## beta-molybdenum digermanide
DFT-PBEsol results
density of electronic states g(E) within roughly 0.4 eV on either side of the Fermi level: 0.258 states/eV per atom

## CrF4Na2 (010) (P21/c, #14), 14.0 Å film
DFT-r2SCAN results
CBM depth below vacuum: 0.99 eV

## AgPtY2 (110) (P4/mmm, #123), 5.0 Å film
HSEsol results
remark: doubtful
density of electronic states g(E) within roughly 0.2 eV on either side of the Fermi level: 0.740 states/eV per atom

## In2Mg3Sn3 (P-1, #2)
vdW-DF3-opt2 results
density of electronic states g(E) within roughly 0.4 eV on either side of the Fermi level: 0.418 states/eV per atom

## orthorhombic tungsten phosphide (010), 8.1 Å film
DFT-HSE06 results
work function Φ: 4.60 eV

## CoPdSi4 (R-3m, #166), neutral Vac_Co defect, 24-atom cell, from the pure elements
DFT-PBEsol results
ΔEf: 3.13 eV

## In2Mg (C2/c, #15)
SevenNet-l3i5 (machine-learned potential) results
remark: doubtful; without LO-TO splitting
highest optical phonon frequency at Γ: 138 cm-1

## Br3Cl3Zr2 (P-62m, #189)
r2SCAN+D3(BJ) results
a: 6.618 Å
length of lattice vector c: 6.156 Å

## AlAs2B4P3 (R3m, #160), Ge_P defect (site 1 of 3), 1 in 12
DFT-r2SCAN results
calculated maximum bandgap in the neighbourhood of the Fermi energy: 0.547 eV
calculated highest occupied to lowest unoccupied eigenvalue gap: 0.000 eV

## GePdTi (11-20) (P-6m2, #187), 6.4 Å film
r2SCAN+rVV10 results
work function Φ: 4.43 eV

## AgLa4Pt3 (Pmm2, #25), Mg_Ag defect, 1 in 4
DFT-r2SCAN results
density of electronic states g(E) within roughly 0.4 eV on either side of the Fermi level: 0.784 states/eV per atom

## Zr2TiTe6 (C2/m), sheet, 1 layer
HSE06+D3(BJ) results
remark: doubtful: it includes the strain energy of another functional's geometry
ΔHf: -0.74 eV atom⁻¹

## BiOSc2 (P4/nmm, #129), neutral O_i defect, 32-atom cell
DFT-r2SCAN results
maximum host-atom displacement Δr_max: 0.436 Å

## nickel disulfide (P21/c, #14), isolated sheet, 4 layers
HISS results
calculated E_gap: 2.39 eV
experiment: bulk NiS2 (cubic pyrite, Pa-3): band gap 0.3 eV (300 K, optical studies)

## GaVO4 (Cmcm), (110) surface, 9.2 Å film
vdW-DF-C09 results
CBM depth below vacuum: 3.68 eV

## Ge2Ir (110) (Fm-3m, #225), 16.7 Å film
v2-sregTM results
calculated E_gap: 0.00 eV

## Cu2HgS4Sn (I-42m, #121), Si_S defect, 25% Si
DFT (LDA) results
calculated highest occupied to lowest unoccupied eigenvalue gap: 0.000 eV

## In2OSc2Y2 (I4/mmm, #139), W_Sc defect, 25% W
DFT-PBEsol results
remark: doubtful: the average over energy may be far from the value at the Fermi level itself, and can even change the other way
density of electronic states g(E) within roughly 0.4 eV on either side of the Fermi level: 0.631 states/eV per atom

## SrMgZn2F8 (Cmmm)
DFT-HSE06 results
calculated E_gap: 7.25 eV

## Co2Si2Y (100) (I4/mmm, #139), 7.7 Å film
DFT-HSE06 results
work function Φ: 4.16 eV

## Ti2TaW2Mo4 (C2/m), (100) surface, 19.1 Å film
DFT-r2SCAN results
mean nearest-neighbour distance: 2.662 Å
film thickness t from the outermost nuclear positions: 18.11 Å
minimum atomic pair distance r_min: 2.500 Å

## Ti2WNi (Fm-3m)
r2SCAN+rVV10 results
density of electronic states g(E) within roughly 0.4 eV on either side of the Fermi level: 0.603 states/eV per atom

## double perovskite Ca2NiO6W
DFT-PBEsol results
maximum spin magnetic moment on a single atom: 1.556 Bohr magnetons
experiment: ordered moment 1.94 μB (for Ni, 10 K, neutron powder diffraction)

## InRbTe (P21/m, #11)
DFT-r2SCAN results
a: 4.494 Å
cell length b: 5.509 Å
length of lattice vector c: 9.893 Å
D_calc: 4.567 g/cm3
mean nearest-neighbour distance: 3.198 Å
average bond length from Te to its 2 closest atoms: 2.980 Å